{"compound": "ScPO4", "space_group": "Cmcm", "method": "HSE06", "calculated smallest direct gap [eV]": 6.17}
{"compound": "PNCl₂", "space_group": "Cmc2₁, orthorhombic", "measured": "PNCl2 (Pnma): volume 23.65 Å³/atom (diffraction)", "method": "r2SCAN+D4", "atomic volume [Å³/atom]": 23.2}
{"compound": "Ba₂MgGe₂", "space_group": "P4/mbm, tetragonal", "method": "r²SCAN", "density [g cm⁻³]": 4.73, "signed distance to the hull of all other phases (positive above) [meV per atom]": 196, "cohesive energy [eV per atom]": 3.19, "density of states at the Fermi energy [per eV per atom]": 0.65}
{"compound": "NiAs-type MgTe", "measured": "MgTe (P63mc): volume 33.00 Å³/atom (diffraction)", "method": "r2SCAN+rVV10", "atomic volume [Å³/atom]": 26.0}